DFT results

* hafnium niobium titanium oxide (HfNbTi<sub>2</sub>O<sub>8</sub>) (#21), neutral vacancy on the oxygen sublattice (V<sub>O</sub>) (next to 1 Hf and 2 Ti), 36-atom cell: r²SCAN average nearest-neighbor outward relaxation at the defect site 0.043 Å, displacement d<sub>max</sub> of the most displaced host atom 0.091 Å
* V6PdSb (Pm-3), Au substituting for Pd, 1 in 4: r²SCAN (remark: doubtful: it includes the strain energy of another functional's geometry) substitution energy 0.1 eV
* Ca-Mg-In compound CaMgIn (#62), neutral calcium-on-magnesium antisite defect (Ca<sub>Mg</sub>), 24-atom cell, from the pure elements: r²SCAN formation energy 0.3 eV
* chalcopyrite silver thiogallate (#122), tellurium atom occupying a silver lattice site (Te<sub>Ag</sub>), 25% Te: revTPSS total magnetic moment per cell 1 μ_B, largest local magnetic moment (spin contribution) 0.355 μ_B
* AlSb (F-43m), B substituting for Al, 1 in 27: HSE calculated widest gap in the density of states around E<sub>F</sub> 1.358 eV, calculated occupied-unoccupied gap 1.358 eV [measured: undoped AlSb (cubic, F-43m): band gap 1.62 eV (298 K)]
* Ca-Au-Zn compound Ca<sub>3</sub>Au<sub>2</sub>Zn<sub>9</sub> (#12), neutral vacancy on the zinc sublattice (V<sub>Zn</sub>) (9-fold site), 28-atom cell: HSE electronic density of states near the Fermi level (within about 0.4 eV) 0.349 states/eV per atom
* tin mercury selenide (Sn<sub>2</sub>HgSe<sub>3</sub>) (#15): revM11 (remark: doubtful) calculated widest gap in the density of states around E<sub>F</sub> 4.948 eV, calculated occupied-unoccupied gap 4.948 eV
* Ti2Ru3IrAl2 (P4/mmm), Co substituting for Ru (next to 4 Al and 4 Ti), 1 in 12: N12 (remark: doubtful: it includes the strain energy of another functional's geometry) substitution energy 0.3 eV
* Al<sub>6</sub>P<sub>5</sub>Sb(100) surface (#5), 5.9 Å film: HSE E<sub>vac</sub> − E<sub>VBM</sub> 5.7 eV
* Rh-Co compound Rh<sub>3</sub>Co (#194), neutral vacancy on the cobalt sublattice (V<sub>Co</sub>), 24-atom cell: PBEsol+DMFT largest paramagnetic-state d-shell local moment at long times 1.151 μ_B, largest instantaneous d-electron local moment 1.801 μ_B
* CuInSn (R-3m), (11-20) surface, 4.5 Å film: HSE (remark: doubtful: it includes the strain energy of another functional's geometry) γ<sub>surf</sub> 0.6 J/m²
* Nb-Ru compound Nb<sub>2</sub>Ru (#164), (11-20) facet, 9.0 Å film: HSE (remark: doubtful: it includes the strain energy of another functional's geometry) γ<sub>surf</sub> 2.7 J/m²
* Co-Sn compound CoSn (#194), (10-10) facet, 10.0 Å film: HSE calculated band gap E<sub>g</sub> 0.0 eV [measured: bulk CoSn (P6/mmm): band gap 0 eV (metallic, no gap)]
* CrB-type vanadium monoboride(100) surface, 7.5 Å film: r²SCAN mean NN distance 1.961 Å, z<sub>max</sub> − z<sub>min</sub> of the slab's atomic positions 5.895 Å, minimum atomic pair distance r<sub>min</sub> 1.719 Å
* T-yttrium niobate: HSE12s calculated band gap E<sub>g</sub> 5.7 eV [measured: YNbO4 (C2/c): optical gap 4.4 eV (luminescence excitation spectrum)]
* tantalum monoxide (#221), molybdenum atom occupying a tantalum lattice site (Mo<sub>Ta</sub>), 1 in 12: HISS electronic density of states near the Fermi level (within about 0.4 eV) 0.144 states/eV per atom, degree of spin polarisation around E<sub>F</sub> -2.12 %, total magnetic moment per cell 0.943 μ_B, largest local magnetic moment (spin contribution) 0.835 μ_B
* Y<sub>2</sub>CBr<sub>2</sub> (#166), ultrathin sheet, 3 layers: rVV10 energy of cleavage 0.3 J/m²
* silver copper oxide (AgCu<sub>2</sub>O<sub>4</sub>) (#15), fluorine atom occupying an oxygen lattice site (F<sub>O</sub>), 1 in 16: GGA-PBEsol substitution energy -1.1 eV
* niobium titanium silicide (NbTi<sub>5</sub>Si<sub>6</sub>) (#71): SOGGA electronic density of states near the Fermi level (within about 0.4 eV) 0.608 states/eV per atom
* La-Ti-Rh compound LaTi<sub>2</sub>Rh<sub>2</sub> (#139): AM05 electronic density of states near the Fermi level (within about 0.2 eV) 0.947 states/eV per atom
* Ag-Al compound Ag<sub>4</sub>Al<sub>3</sub> (#71), (100) facet, 7.6 Å film: v2-sregTM electronic density of states near the Fermi level (within about 0.2 eV) 0.296 states/eV per atom
* Mg-Zr-Ga compound MgZrGa<sub>6</sub> (#123), neutral vacancy on the zirconium sublattice (V<sub>Zr</sub>), 32-atom cell, from the pure elements: PET-MAD-S 1.6 (machine-learned potential) formation energy 2.6 eV
* SnGeO4 (Pmmm), (100) surface, 7.6 Å film: HSE EA 5.5 eV
* dizirconium silicide (#140): optB86b-vdW electronic density of states near the Fermi level (within about 0.4 eV) 0.614 states/eV per atom
* magnesium titanium oxide (MgTi<sub>3</sub>O<sub>6</sub>) (#148): GGA-PBEsol Voigt–Reuss–Hill shear modulus 83.00 GPa, VRH-averaged elastic modulus E 211.2 GPa, c<sub>11</sub> 308.6 GPa, c<sub>12</sub> 101.8 GPa, c<sub>13</sub> 87.47 GPa, c<sub>33</sub> 236.0 GPa
* BeAg₂SnS₄ (I4̄, No. 82), vanadium atom occupying a Sn lattice site, site fraction 1/4: GGA-PBEsol total magnetic moment per cell 1 μ_B, largest local magnetic moment (spin contribution) 0.925 μ_B
* Sc<sub>3</sub>GeS<sub>2</sub>(001) surface (#71), 5.6 Å film: GGA-PBEsol γ<sub>surf</sub> 1.3 J/m²
* aluminium niobate (#3), phosphorus atom occupying an oxygen lattice site (P<sub>O</sub>) (site 4 of 6), 1 in 24: r2SCAN+D3(BJ)-ATM (remark: doubtful: it includes the strain energy of another functional's geometry) substitution energy 6.3 eV
* tantalum vanadium oxide (Ta<sub>2</sub>VO<sub>6</sub>) (#162): HSE calculated widest gap in the density of states around E<sub>F</sub> 1.923 eV, calculated occupied-unoccupied gap 1.923 eV, largest local magnetic moment (spin contribution) 2.649 μ_B
* Lu-Ni-Al compound LuNiAl<sub>2</sub> (#63), (001) facet, 13.5 Å film: LDA (remark: doubtful: it includes the strain energy of another functional's geometry) γ<sub>surf</sub> 2.1 J/m²
* Nb-W compound Nb<sub>5</sub>W<sub>4</sub> (#139): HSE (remark: doubtful: it includes the strain energy of another functional's geometry) E<sub>form</sub> 0.0 eV/atom
* calcium platinum gallium silicide (CaPt<sub>2</sub>GaSi) (#67), zinc atom occupying a platinum lattice site (Zn<sub>Pt</sub>) (5-fold site), 1 in 12: r²SCAN average distance from the dopant site to its 5 nearest neighbors 2.552 Å, relative variation of the volume per atom -0.070 %